Simulation summary

With hybrid DFT (HSE06), we obtain for Sn substituting for In (SnIn) (site 2 of 3) in indium gallium nitride (In5GaN6) (P2) (1 in 10) a calculated width of the largest electronic gap close to EF of 0.448 eV and a calculated ε(lowest unoccupied) − ε(highest occupied) of 0.000 eV.
When undoped CuGeO3 (Pmma) is measured, the optical gap is 3.5 eV (roughly, at an unstated temperature, from the absorption edge). With HSEsol, we obtain for P substituting for O (3-fold site) in orthorhombic CuGeO3 (Pmma) (1 in 24) (remark: not the ground state; doubtful) a calculated width of the largest electronic gap close to EF of 1.205 eV, a calculated ε(lowest unoccupied) − ε(highest occupied) of 1.205 eV and a net spin magnetisation per cell of 5 Bohr magnetons.